First-principles data

tetragonal Pd₂CuSn intermetallic (space group P4/mmm) was studied in HSE, where its formation energy equals -0.52 eV atom⁻¹. Within EAM (force field), monoclinic Zr₂Pt₇ intermetallic (space group C2/m) is found to have a lowest zone-centre optic mode frequency (negative when imaginary) of 44.43 1/cm. SmAg2Ge2 (space group I4/mmm) (-2% biaxial strain in the (001) plane) was studied in GGA-PBEsol, where its volume per atom equals 19.4 Å³ per atom. Within GGA-PBEsol, tetragonal Ta₂MoPd₉ intermetallic (space group P4/mmm) (+2.4% (001) biaxial strain) is found to have a volume per atom of 15.3 Å³ per atom. Within HISS, C2Cl4N3P (space group Cmcm) is found to have a calculated bandgap of 5.37 eV. Within HSE, rhombohedral yttrium cobalt fluoride YCoF₆ (space group R-3) (cell parameters taken from InCoF₆) is found to have a largest local spin magnetic moment μ_spin of 3.329 μ_B. orthorhombic FeRuGa intermetallic (space group Amm2) was studied in PBEsol+DMFT, where its maximum PM-phase persistent d-shell moment equals 2.025 μ_B and its maximum equal-time d-shell moment equals 2.460 μ_B. Within TPSS, orthorhombic As1 Au3 S4 (space group Pmn2₁) (remark: doubtful: the gap is so narrow that the bands may be inverted) is found to have a CBM effective mass of 1.13 m_0. Within r²SCAN, monoclinic sodium hydrogen selenide (space group Cc) (remark: doubtful: it relaxed to a cell whose proportions differ from the given one's by over 8%) is found to have a CBM effective mass of 0.38 m_0. Within LAK, a 2D sheet of B2 N1 Sb1 is found to have an ionization energy of 4.59 eV. Within PET-MAD-S 1.6+D3(BJ) (machine-learned potential), triclinic Ga1 S1 Se1 (space group P-1) is found to have a lowest zone-centre optic mode frequency (negative when imaginary) of 37.71 1/cm. Within SevenNet-0 (machine-learned potential), hexagonal LaAuAl intermetallic (space group P-6m2) is found to have a lowest zone-centre optic mode frequency (negative when imaginary) of 52.37 1/cm. TaCr2B4 (space group Immm) was studied in GGA-PBEsol, where its volume per atom equals 8.6 Å³ per atom. cubic Mn₂CuCd intermetallic (space group F-43m) (cell parameters taken from Mn₂CuIn) was studied in r²SCAN, where its DOS within ~0.2 eV of EF equals 0.577 states/eV per atom, its avg. Fermi velocity vF equals 4.824 10⁵ m/s, its near-EF spin polarization equals 3.78 % and its largest local spin magnetic moment μ_spin equals 3.921 μ_B. Within r²SCAN, rhombohedral nickel thallium selenide Ni₃Tl₂Se₂ (space group R-3m) is found to have a crystallographic density Dx of 9.567 g/cm3, an average nearest-neighbor distance of 2.437 angstrom, a unit-cell edge length a of 5.524 angstrom, a c-axis lattice parameter of 14.64 angstrom and an avg. 1NN shell distance (Tl site) of 2.989 angstrom. α-cristobalite silica ([001]–[110] shear strain: +4.5%) was studied in DD-RSH-CAM, where its calculated Eg (direct) equals 10.73 eV. In experiments on unstrained SiO2 (P42/mnm), the optical gap is 8.75 eV (single crystal, 290 K, optical absorption threshold). MgAu2Ga (space group Fm-3m) (+2.4% biaxial strain in the (001) plane, other dimensions held) was studied in r²SCAN (remark: doubtful), where its energy relative to the unstrained structure equals 10.45 meV/atom. Within PET-OMat-S (machine-learned potential), tetragonal CoPdCu₄Zn₆ intermetallic (space group I4/mmm) is found to have a VRH shear modulus G of 32.91 GPa, a Young's modulus E in the Hill approximation of 90.39 GPa, an elastic constant C11 of 186.7 GPa, an elastic constant C12 of 57.52 GPa, an elastic constant C13 of 115.8 GPa and an elastic constant C33 of 120.7 GPa. Within r²SCAN, Mn2InTaO6 (space group R3) is found to have a formation energy of -2.33 eV atom⁻¹. hexagonal sodium ytterbium selenide NaYbSe₂ (space group P6₃/mmc) was studied in GGA-PBEsol, where its bulk modulus B equals 44 GPa. Within MS0, monoclinic calcium palladium silicide CaPdSi (space group P2₁/c) (remark: doubtful: it includes the strain energy of another functional's geometry) is found to have a formation energy of -0.70 eV atom⁻¹. cubic lead titanium tin oxide PbTi₂SnO₆ (space group Fm-3m) was studied in mBJ (remark: doubtful), where its CBM effective mass equals 0.83 m_0. Within MACE-MPA-0 (machine-learned potential), orthorhombic NbMoPtNi intermetallic (space group Pmmm) is found to have a VRH shear modulus G of 101.2 GPa, a Young's modulus E in the Hill approximation of 267.0 GPa, a ν (Hill average) of 0.320, a speed of sound (longitudinal, polycrystalline) of 5.569 km s⁻¹, a polycrystalline transverse sound velocity of 2.867 km s⁻¹ and a Debye temperature derived from elastic moduli of 388.1 K. KTlCdSnTe4 (space group I222) was studied in revTPSS, where its volume per atom equals 33.0 Å³ per atom. Within r²SCAN, tetragonal Hf₄ZrMn₅ intermetallic (space group P4/mmm) is found to have a largest local spin magnetic moment μ_spin of 3.475 μ_B. tetragonal SrAg₂Sn₂ intermetallic (space group P4/nmm) was studied in r2SCAN+rVV10+SOC, where its volume per atom equals 25.0 Å³ per atom. In the lab, SrAg2Sn2 (I4/mmm) shows a volume of 25.58 Å³/atom (diffraction). Nb2Fe3Sn2 (space group R3m) was studied in GGA-PBEsol, where its volume per atom equals 15.3 Å³ per atom. trigonal barium manganese oxide Ba₂MnO₃ (space group P-3m1) was studied in rMS-RPBEl, where its calculated bandgap equals 1.23 eV. Within HSE, tetragonal silver copper gallium telluride AgCu₂GaTe₄ (space group I-42m) (+2% (001) biaxial strain) is found to have a DOS within ~0.2 eV of EF of 0.499 states/eV per atom. SrFe2ZrO6 (space group P4/mmm) was studied in GGA-PBEsol, where its formation energy equals -2.10 eV atom⁻¹. tetragonal copper cadmium selenide Cu₂CdSe₄ (space group I4₁/a) was studied in SevenNet-l3i5 (machine-learned potential) (remark: doubtful: it relaxed to a cell whose proportions differ from the given one's by over 8%), where its bulk modulus B equals 45 GPa. Within r²SCAN, SrTi2O4 (space group Cmcm) is found to have a crystallographic density Dx of 5.137 g/cm3, an average nearest-neighbor distance of 2.075 angstrom, a unit-cell edge length a of 3.194 angstrom, a unit-cell parameter b of 9.800 angstrom, a c-axis lattice parameter of 10.22 angstrom and a mean Sr-site bond distance (CN = 6) of 2.492 angstrom.